Simulation summary

With PBEsol, we obtain for antiperovskite Yb₃AlC (remark: without LO-TO splitting) a highest optical phonon frequency at Γ of 324 cm-1.
With r²SCAN, we obtain for In₃ScO₆ (space group R-3) (fixed Y₃ScO₆ cell) an elastic modulus C13 of 73.54 GPa, an elastic modulus C33 of 148.7 GPa, an elastic modulus C44 of 63.91 GPa, an isotropic Poisson ratio (VRH) of 0.289, a polycrystalline longitudinal elastic wave velocity vl of 5.606 km s⁻¹ and a polycrystalline transverse sound velocity of 3.054 km s⁻¹.
With MACE-MPA-0 (machine-learned potential), we obtain for Y₄AuHg (space group P4/mmm) a Hill-averaged shear modulus GH of 23.53 GPa, a VRH-averaged elastic modulus E of 61.75 GPa, an elastic modulus C11 of 83.65 GPa, an elastic modulus C12 of 32.73 GPa, an elastic modulus C13 of 45.76 GPa and an elastic modulus C33 of 77.85 GPa.
Calculations on ZnSnO3 (space group R32) with PBEsol+D3(BJ) yield an atomic volume of 11.4 Å³/atom.
Calculations on IrPt₂AgO₆ (space group R3) with r²SCAN yield a formation enthalpy of -0.40 eV atom⁻¹.
Calculations on BaCa₂NP (space group P4/mmm) with HSE06 yield a calculated smallest direct gap of 0.494 eV.
Calculations on GaBr₂ (space group Cm) (fixed GaI₂ cell) with HSE06 (remark: doubtful) yield a conduction-band effective mass of 1.00 mₑ.
Calculations on C₇H₆ClNO₂ (space group P-1) with CHGNet 0.3.0+D3(BJ) (machine-learned potential) yield an atomic volume of 10.2 Å³/atom. Experiment gives it a volume of 10.99 Å³/atom (293 K, diffraction).
Calculations on In₃Ga₂Sb₅ (space group I-4m2) with rMGGAC yield a calculated energy gap of 1.23 eV.
Calculations on SrAg₂Si₂ (space group I4/mmm) (ε_biax = +1% in the (001) plane) with r2SCAN+D3(BJ) yield a D(E) averaged from about 0.2 eV below to about 0.2 eV above EF of 0.299 states/eV per atom.
Calculations on PbCu₂O₃ (space group Cmmm) with PBEsol yield a bulk modulus B of 107 GPa.
Calculations on KTlAu₂I₄ (space group I222) (ε_biax = -2.4% in the (010) plane) with r²SCAN (remark: doubtful) yield a conduction-band effective mass of 1.00 mₑ.
With SevenNet-0 (machine-learned potential), we obtain for Ti₆P₂O (space group C2/m) a formation enthalpy of -1.36 eV atom⁻¹.
With B3LYP, we obtain for Mg₂Sb₂O₇ (space group C2/m) a calculated energy gap of 4.14 eV.
Calculations on Y4RuNi3 (space group I4/mmm) (-0.75% biaxial strain in the (001) plane) with r²SCAN yield an atomic volume of 19.1 Å³/atom.
Calculations on MgCd₂HgTe₄ (space group P3m1) with PBEsol yield a formation enthalpy of -0.42 eV atom⁻¹.
With GLLB-SC, we obtain for Bi₂Te₂ICl (space group P3m1) a conduction-band effective mass of 0.27 mₑ.
With PBEsol+D3(BJ), we obtain for N (space group C2/m) (under an applied pressure of 1 GPa) a conduction-band effective mass of 1.95 mₑ.
With r²SCAN, we obtain for Sr2RuPbO6 (space group P4/mmm) a calculated energy gap of 0.00 eV.
With PBEsol, we obtain for VAu₂ (space group Cmcm) (ε_biax = +1.2% in the (010) plane) an atomic volume of 16.3 Å³/atom. In the lab, unstrained VAu2 (Cmcm) shows a volume of 15.93 Å³/atom (diffraction).
Calculations on NaSrSb (space group P6₃/mmc) with LDA yield a Hill-averaged shear modulus GH of 12.37 GPa, a VRH-averaged elastic modulus E of 33.02 GPa, an elastic modulus C11 of 51.39 GPa, an elastic modulus C12 of 41.77 GPa, an elastic modulus C13 of 8.98 GPa and an elastic modulus C33 of 77.60 GPa.
With r2SCAN+D3(BJ), we obtain for ε-Bi2O3 (space group Pccn) a hole effective mass (harmonic mean over directions) of 0.852 mₑ.
Calculations on BaRhCoSnSi (space group Imm2) (on the lattice of SrRhCoSnSi) with vdW-DF2 yield a D(E) averaged from about 0.2 eV below to about 0.2 eV above EF of 0.479 states/eV per atom.
With PET-OMat-S (machine-learned potential), we obtain for CaRuCuSi₂ (space group I-4m2) a Hill-averaged shear modulus GH of 54.71 GPa, a VRH-averaged elastic modulus E of 139.7 GPa, an elastic modulus C11 of 162.2 GPa, an elastic modulus C12 of 69.40 GPa, an elastic modulus C13 of 79.01 GPa and an elastic modulus C33 of 161.5 GPa.